First-principles data

Task: estimate the GGA-PBEsol result for Ni3Mg3As4 (space group P-43m) (remark: doubtful).
Answer: density of states N(E) averaged over approximately EF ± 0.2 eV 0.516 states/eV per atom

Task: estimate the PBE+D3(BJ) result for Ni3TeP3Cl3 (space group R3) (-0.8% uniaxial strain along [0001]).
Answer: density of states N(E) averaged over approximately EF ± 0.2 eV 0.644 states/eV per atom, total energy per atom referenced to zero strain 0.131 meV/atom and σ_uniaxial (tensile > 0) -0.245 GPa

Task: estimate the GGA-PBEsol result for CuSbS2 (copper antimony disulphide) (space group Pnma) (+3.6% shear strain between [100] and [001]).
Answer: mean nearest-neighbour distance 2.322 angstrom, shortest S–neighbor distance in the first coordination shell 2.256 angstrom and longest S bond length in the first coordination shell 2.487 angstrom

Task: estimate the SevenNet-l3i5 (machine-learned potential) result for Bi2YScO6 (space group P3m1).
Answer: frequency of the lowest Γ-point optical mode (negative values denote imaginary frequencies) 44.65 cm⁻¹

Task: estimate the DFT-LDA result for InGa3N3As (space group P3m1).
Answer: ΔEf -0.40 eV atom⁻¹

Q: What does GGA-PBE give for MoWO6 (space group P4/nmm) (remark: doubtful: it includes the strain energy of another functional's geometry)?
A: The ΔEf is -2.03 eV atom⁻¹.

Task: estimate the DFT-LDA result for AlNdGe (space group I4_1md) (-1.2% biaxial strain in the (001) plane).
Answer: lattice strain perpendicular to the (001) planes 0.766 %

Q: What does GGA-PBEsol give for ZnB2CGe (space group Pmn2_1)?
A: The ΔEf is 0.47 eV atom⁻¹.

Task: estimate the r²SCAN result for berthierite (FeSb2S4) (space group Pnma) (at 4 GPa).
Answer: longest Fe bond length in the first coordination shell 2.360 angstrom and volume strain εV -7.158 %

Q: What does GGA-PBE give for Ni16Ta6Si7 G phase?
A: The magnetic moment is 0.00 Bohr magnetons per atom.

Task: estimate the GGA-PBE result for Y2ScLaO6 (space group R3) (on the lattice of LaScBi2O6).
Answer: mean nearest-neighbour distance 2.277 angstrom and average Y-site bond length (first coordination sphere) 2.348 angstrom

Task: estimate the GW (G₀W₀@PBE) result for zinc-blende AlP (space group F-43m) (-0.75% uniaxial strain along [001]).
Answer: computed minimum vertical band gap 4.314 eV
When unstrained AlP (F-43m) is measured, the smallest direct gap is 3.6 eV (298 K, at zone centre).

Q: What does GGA-PBE give for BiGaO3 (space group I4/mcm)?
A: The atomic volume is 12.0 Å³ per atom.

Q: What does SevenNet-l3i5 (machine-learned potential) give for rutile tin(IV) oxide (space group P4_2/mnm) (+2.4% biaxial strain in the (110) plane)?
A: The frequency of the lowest Γ-point optical mode (negative values denote imaginary frequencies) is 132.1 cm⁻¹.

Task: estimate the GGA-PBEsol result for GaInP2 (space group Cm).
Answer: effective mass of electrons 0.08 m_e
As measured, GaInP2 (alloy, F-43m) has an electron mass of 0.092 m_e (film, optically detected cyclotron resonance).

Q: What does GGA-PBE give for CuCeSrO4 (space group I4mm) (at 5 GPa) (remark: doubtful)?
A: The density of states N(E) averaged over approximately EF ± 0.2 eV is 0.518 states/eV per atom.